Crystal, Space group, System, expt., Theory, Remark, Result
Cu6AlGa, Pmm2, at 10 GPa, -, PBE+D3, -, density of states within about 0.2 eV of the Fermi level 0.296 states/eV per atom
Ni3Cu3Sb2, P-4m2, -, -, DFT-PBEsol, -, density of states within about 0.2 eV of the Fermi level 0.519 states/eV per atom
Al, -, "biaxial ε∥ = -1%, (001) plane", -, PBEsol+D3(BJ), -, "density of states within about 0.2 eV of the Fermi level 0.367 states/eV per atom; mean Fermi velocity 14.83 10⁵ m/s; mean in-plane stress, positive in tension -2.137 GPa"
perovskite-type BInSc3, -, -, -, SCAN, -, density of states within about 0.2 eV of the Fermi level 0.795 states/eV per atom
FeO6Sr2Ti, "Fm-3m, No. 225", -, -, DFT-r2SCAN, "doubtful: the run may have ended in a false, metastable or unconverged electronic or spin state", density of states within about 0.2 eV of the Fermi level 0.403 states/eV per atom; spin polarisation near the Fermi level -44.52 %; largest spin moment on one atom 2.208 μB
GeRu4Si, "P-6m2, No. 187", -, -, r²SCAN+rVV10, -, density of states within about 0.2 eV of the Fermi level 0.889 states/eV per atom; spin polarisation near the Fermi level -48.21 %; largest spin moment on one atom 1.134 μB
B2 RuTi, -, -, -, WC, -, density of states within about 0.2 eV of the Fermi level 0.263 states/eV per atom; mean Fermi velocity 6.864 10⁵ m/s
Pt4SrZr, "F-43m, No. 216", -, -, DFT-PBEsol, -, density of states within about 0.2 eV of the Fermi level 0.481 states/eV per atom
Co3Fe4Rh, "P4/mmm, No. 123", "biaxial ε∥ = -1.2%, (001) plane", -, DFT (LDA), -, density of states within about 0.2 eV of the Fermi level 1.028 states/eV per atom; spin polarisation near the Fermi level -60.96 %; largest spin moment on one atom 2.694 μB
HfMoN3Nb, "Imm2, No. 44", -, -, DFT-r2SCAN, "doubtful: the average over energy may be far from the value at the Fermi level itself, and can even change the other way", density of states within about 0.2 eV of the Fermi level 0.283 states/eV per atom
Pd, -, pressure: 6 GPa, -, revTPSS, -, density of states within about 0.2 eV of the Fermi level 2.022 states/eV per atom; mean Fermi velocity 3.096 10⁵ m/s
BInSb2, "P-4m2, No. 115", "biaxial ε∥ = +2%, (100) plane", -, PBE+D4, -, "density of states within about 0.2 eV of the Fermi level 0.187 states/eV per atom; mean Fermi velocity 4.903 10⁵ m/s; energy relative to the unstrained cell 6.699 meV/atom; mean in-plane stress, positive in tension 1.834 GPa"
In2NTe, "Imma, No. 74", -, -, DFT-PBE, -, density of states within about 0.2 eV of the Fermi level 0.514 states/eV per atom
Co2Fe3Mn, "P-3m1, No. 164", -, -, revPBE, -, density of states within about 0.2 eV of the Fermi level 0.862 states/eV per atom; spin polarisation near the Fermi level 41.04 %; largest spin moment on one atom 2.604 μB
TiVO4, Cmmm, on the lattice of TiNbO4, -, SCAN, -, density of states within about 0.2 eV of the Fermi level 0.257 states/eV per atom; spin polarisation near the Fermi level 100 %; largest spin moment on one atom 1.098 μB
CoGeNiSi, "Pmmm, No. 47", pressure: 6 GPa, -, DFT (LDA), -, density of states within about 0.2 eV of the Fermi level 0.555 states/eV per atom; mean Fermi velocity 4.747 10⁵ m/s
HfSi, "Cmmm, No. 65", -, -, DFT-PBE, -, density of states within about 0.2 eV of the Fermi level 0.469 states/eV per atom
Ag3In3GaSb, Pm, on the lattice of Ag3In3SnSb, -, DFT-r2SCAN, -, density of states within about 0.2 eV of the Fermi level 0.309 states/eV per atom
CrPSbTi, "P3m1, No. 156", pressure: 2 GPa, -, rSCAN, -, density of states within about 0.2 eV of the Fermi level 0.700 states/eV per atom; mean Fermi velocity 3.161 10⁵ m/s; spin polarisation near the Fermi level 18.23 %; largest spin moment on one atom 2.847 μB
AlCoNiPt, "Pmmm, No. 47", "+2% [001] uniaxial strain, lateral dimensions fixed", -, DFT-PBEsol, -, "density of states within about 0.2 eV of the Fermi level 1.036 states/eV per atom; mean Fermi velocity 2.242 10⁵ m/s; spin polarisation near the Fermi level -68.13 %; largest spin moment on one atom 1.320 μB; energy relative to the unstrained cell 3.734 meV/atom; uniaxial stress, positive in tension 4.942 GPa"
CNNbTa, "P4/mmm, No. 123", "biaxial ε∥ = -1.2%, (100) plane", -, DFT-PBEsol, -, "density of states within about 0.2 eV of the Fermi level 0.391 states/eV per atom; mean Fermi velocity 8.650 10⁵ m/s; energy relative to the unstrained cell 6.561 meV/atom; mean in-plane stress, positive in tension -7.844 GPa"
ReRu, "R-3m, No. 166", -, -, DFT-PBEsol, -, density of states within about 0.2 eV of the Fermi level 0.978 states/eV per atom; energy relative to the P-3m1 structure 87.56 meV/atom
CNbSiW, "R3m, No. 160", -, -, DFT-r2SCAN, -, density of states within about 0.2 eV of the Fermi level 0.744 states/eV per atom; mean Fermi velocity 4.051 10⁵ m/s
B11 AgTi, -, -, -, AM05, -, density of states within about 0.2 eV of the Fermi level 0.597 states/eV per atom; mean Fermi velocity 3.784 10⁵ m/s
FeNbS4, "P-6m2, No. 187", NM calculation, -, LDA (VWN), -, density of states within about 0.2 eV of the Fermi level 0.881 states/eV per atom
Ga3In5, "Pmmm, No. 47", sheared by +2.25% between the [001] and [010] axes, -, DFT-PBEsol, doubtful, density of states within about 0.2 eV of the Fermi level 0.418 states/eV per atom; energy relative to the unstrained cell -0.135 meV/atom
CdO4Sn2Zn, "P4/mmm, No. 123", -, -, PW91, -, density of states within about 0.2 eV of the Fermi level 0.172 states/eV per atom
C5Hf2NbTa2, "R-3m, No. 166", "biaxial ε∥ = -1%, (0001) plane", -, DFT-PBEsol, -, "density of states within about 0.2 eV of the Fermi level 0.267 states/eV per atom; energy relative to the unstrained cell 4.557 meV/atom; mean in-plane stress, positive in tension -6.303 GPa"
CoPt, "Pm-3m, No. 221", -, "CoPt (P4/mmm): ordered moment 1.7 μB (for Co, on a powder)", LAK, -, density of states within about 0.2 eV of the Fermi level 0.756 states/eV per atom; mean Fermi velocity 4.688 10⁵ m/s; spin polarisation near the Fermi level -65.58 %; largest spin moment on one atom 2.310 μB
NbS6TaZr, "P3m1, No. 156", -, -, DFT-PBEsol, -, density of states within about 0.2 eV of the Fermi level 0.301 states/eV per atom
S5SbTa, "Pm, No. 6", pressure: 12 GPa, -, DFT (LDA), -, density of states within about 0.2 eV of the Fermi level 0.259 states/eV per atom
cubic perovskite NbO3Sr, "Pm-3m, No. 221", pressure: 5 GPa, -, DFT-r2SCAN, -, density of states within about 0.2 eV of the Fermi level 0.232 states/eV per atom